With DFT-HSE06, we obtain for Sr2CrO3Cl in P4/nmm, no. 129 (remark: with a line 91% as strong at 513 cm⁻¹) a strongest infrared line in HSE06 of 378 cm⁻¹.
With HSE06+D3, we obtain for CsNO3 in Pmmn a strongest infrared line in HSE06 of 1420 cm⁻¹, a strength of the strongest infrared line in HSE06 of 1074 km/mol per formula unit, a strength per volume of all the infrared lines in HSE06 of 25.70 km/mol per Å³, a share of the strongest infrared line in the strength of all, in HSE06 of 48 % and a highest vibration at Γ, without the longitudinal shift, in HSE06 of 1487 cm⁻¹.
With DFT-HSE06, we obtain for the cesium magnesium telluride Cs2Mg3Te4 in Ibam, no. 72 (remark: with a line 95% as strong at 222 cm⁻¹) a strongest infrared line in HSE06 of 215 cm⁻¹.
Calculations on FeOCl in Pmmn, no. 59 with HSE06+D3 yield a strongest infrared line in HSE06 of 472 cm⁻¹, a strength of the strongest infrared line in HSE06 of 980 km/mol per formula unit, a strength per volume of all the infrared lines in HSE06 of 39.66 km/mol per Å³, a share of the strongest infrared line in the strength of all, in HSE06 of 50 % and a highest vibration at Γ, without the longitudinal shift, in HSE06 of 666 cm⁻¹.
With DFT-HSE06, we obtain for the manganese chromium oxide Mn2CrO6 in P-31m, no. 162 a strongest infrared line in HSE06 of 525 cm⁻¹, a strength of the strongest infrared line in HSE06 of 7100 km/mol per formula unit, a strength per volume of all the infrared lines in HSE06 of 212.86 km/mol per Å³, a share of the strongest infrared line in the strength of all, in HSE06 of 41 % and a highest vibration at Γ, without the longitudinal shift, in HSE06 of 758 cm⁻¹.
Calculations on CrSBr in F-43m, no. 216 with DFT-HSE06 yield a strongest infrared line in HSE06 of 334 cm⁻¹, a strength of the strongest infrared line in HSE06 of 273 km/mol per formula unit, a strength per volume of all the infrared lines in HSE06 of 7.69 km/mol per Å³, a share of the strongest infrared line in the strength of all, in HSE06 of 52 % and a highest vibration at Γ, without the longitudinal shift, in HSE06 of 362 cm⁻¹. Experiment gives CrSBr (orthorhombic layered, Pmmn) a highest zone-centre phonon of 367.5 cm⁻¹ (single crystal, Raman scattering).
With DFT-HSE06, we obtain for hollandite-type MnO2 (remark: with a line 98% as strong at 536 cm⁻¹) a strongest infrared line in HSE06 of 488 cm⁻¹.
Calculations on double perovskite Sr2CuTeO6 with DFT-HSE06 (remark: with a line 82% as strong at 375 cm⁻¹) yield a strongest infrared line in HSE06 of 669 cm⁻¹.